DFT results

Compound & Symmetry & System & experimental value & Method & Remark & Result \\
\hline
Ca3IrIn3Ge2 & P-62m & (10-10) surface, 19.0 Å film & - & SCAN+rVV10 & - & electronic density of states near the Fermi level (within about 0.2 eV) 0.579 states/eV per atom \\
tetragonal intermetallic NiAuSn$_4$ & P4/mmm & neutral C interstitial (C$_{i}$), 24 atoms per supercell, pure elements as reference & - & DFT (PBEsol) & - & formation energy 3.3 eV \\
rhombohedral Sn$_3$PtS$_8$ (tin platinum sulfide) & R$\bar{3}$m & neutral antisite Sn on the S sublattice (Sn$_{S}$) (next to 1 Pt and 2 Sn), 24 atoms per supercell & - & r2SCAN50 & - & computed widest band gap in the vicinity of the Fermi level 2.005 eV; computed energy gap between occupied and unoccupied states 2.005 eV \\
tetragonal Fr$_2$KCdF$_6$ (francium potassium cadmium fluoride) & I4/m & neutral F monovacancy (V$_{F}$) (site 1 of 2), 30 atoms per supercell & - & HISS & doubtful: a label or description may not fit the structure that was computed & electronic density of states near the Fermi level (within about 0.4 eV) 0.448 states/eV per atom \\
trigonal Ga$_2$AlN$_2$P & P3m1 & neutral Ga monovacancy (V$_{Ga}$) (next to 1 N), 24 atoms per supercell, pure elements as reference & - & TPSS & doubtful: it includes the strain energy of another functional's geometry & formation energy 0.7 eV \\
full-Heusler TiRu$_2$Ge & - & - & a = 6.034 Å (polycrystal, 300 K, powder X-ray diffraction) & DFT (r2SCAN) & - & unit-cell parameter a 6.045 Å; D$_{calc}$ 9.699 g/cc; mean nearest-neighbour distance 2.618 Å; average distance from Ge to its 8 nearest neighbors 2.618 Å \\
YHfSb & P4/nmm & - & - & HSE12s & - & computed bandgap 0.0 eV \\
RhPd2Cu5 & I4/mmm & - & - & DFT (PBEsol) & - & electronic density of states near the Fermi level (within about 0.2 eV) 0.922 states/eV per atom; Hill shear modulus 47.98 GPa; VRH Young's modulus 132.7 GPa; stiffness matrix element C11 235.5 GPa; stiffness matrix element C12 151.8 GPa; stiffness matrix element C13 182.8 GPa \\
orthorhombic NbCoSi (niobium cobalt silicide) & Pnma & - & - & PET-OMat-S (machine-learned potential) & - & heat of formation -0.7 eV/atom \\
Hf2CrRh & P4/mmm & neutral Cr vacancy, 32-atom cell & - & DFT (r2SCAN) & - & mean outward NN displacement Δr around the defect -0.073 Å; maximum atomic displacement in the host lattice 0.081 Å \\
trigonal intermetallic IrCo$_3$Ni$_2$ (11$\bar{2}$0) surface & P3m1 & thickness t = 3.8 Å & - & HISS & - & electronic density of states near the Fermi level (within about 0.2 eV) 0.191 states/eV per atom; spin polarization near E$_F$ 20.46 % \\
orthorhombic ordered KHfBr$_{2.5}$Cl$_{0.5}$ & Amm2 & - & - & DFT (PBEsol) & doubtful: the cell and its end members may not have kept one structure & energy relative to the composition-weighted average of KHfCl$_3$ and KHfBr$_3$ in their P63/mmc forms 0.211 meV per atom \\